Computed values

| Crystal | Space group | System | experimental value | Method | Remark | Result |
|---|---|---|---|---|---|---|
| NaH2I | P21/m | atomically thin sheet, 3-layer | - | rev-vdW-DF2 | - | electron affinity (EA) 1.65 eV |
| K2NaInP2 | C2/c | Se replacing P (SeP), sublattice concentration 1/8 | - | DFT-HSE06 | doubtful: the moment doesn't fit the electron count, so bands are partly filled on this k-mesh | calculated widest band gap in the vicinity of the Fermi level 1.572 eV; calculated electronic gap between occupied and empty levels 0.000 eV; total magnetization of the cell 0.750 μB; highest spin magnetic moment among all atomic sites 0.091 μB |
| strontium zincate | R-3m | P replacing O (PO), sublattice concentration 1/14 | SrZnO2 (Pnma): band gap = 3.95 eV (nanostructure, optical absorption edge) | DFT-r2SCAN | - | calculated widest band gap in the vicinity of the Fermi level 1.584 eV; calculated electronic gap between occupied and empty levels 0.000 eV |
| ZrTiFe2(110) slab | P4/mmm | slab thickness = 10.7 Å | - | DFT-PBEsol | - | E_vac − E_F 4.22 eV |
| EuMn2As2 | P-3m1 | neutral B in an interstitial position (B_i), 30-atom cell, chemical potentials of the pure elements | - | PET-OMat-S (machine-learned potential) | - | defect formation energy -0.18 eV |
| Mg4Pd3In | P4/mmm | - | - | rMS-RPBEl | - | density of states within about 0.4 eV of the Fermi energy 0.341 states/eV per atom |
| Y3Rh3In2 | P63/mcm | neutral In antisite on the Rh site (InRh), 32-atom cell, chemical potentials of the pure elements | - | optB88-vdW | doubtful: it includes the strain energy of another functional's geometry | defect formation energy 1.50 eV |
| Nb4IrPd3Si4 | Pm | - | - | rMS-RPBEl | - | density of states within about 0.4 eV of the Fermi energy 0.506 states/eV per atom |
| ZrNiCuAl | P-6m2 | Hf replacing Zr (HfZr) (8-fold site), sublattice concentration 1/8 | - | BEEF-vdW | - | density of states within about 0.4 eV of the Fermi energy 0.599 states/eV per atom |
| RbVBr3 | - | slab cut parallel to the (10-10) plane, roughly 13 angstroms thick | - | DFT-PBEsol | - | electron affinity (EA) 2.42 eV |
| Cs2AgBiI4Br2 | I4/mmm | - | - | PET-MAD-S 1.6 (machine-learned potential) | doubtful: the cell and its end members may not have kept one structure | energy relative to the composition-weighted average of Cs2AgBiBr6 and Cs2AgBiI6 in their Fm-3m forms 4.473 meV/atom |
| hexalithium uranate | R-3m | - | - | DD-r2SCANH | - | calculated widest band gap in the vicinity of the Fermi level 5.883 eV; calculated electronic gap between occupied and empty levels 5.883 eV |
| ZrPtSi(10-10) slab | P63mc | slab thickness = 14.6 Å | - | DFT-r2SCAN | - | density of states within about 0.2 eV of the Fermi energy 0.425 states/eV per atom |
| CoGa2(001) slab | Cmcm | slab thickness = 22.4 Å | - | DFT-HSE06 | - | density of states within about 0.2 eV of the Fermi energy 0.256 states/eV per atom |
| HfIn2(010) slab | Cmmm | slab thickness = 13.5 Å | - | DFT-r2SCAN | - | surface energy σ 1.19 J m⁻² |
| ScAuZnAl | - | slab cut parallel to the (110) plane, ca. 9 Å thick, outermost zinc exchanged for cadmium | - | DFT-PBEsol | - | average nearest-neighbour interatomic distance 2.710 Å; thickness d from the bottommost to the topmost atom 8.422 Å; separation between a replacement atom and the closest atom in the rest of the thin film 2.802 Å |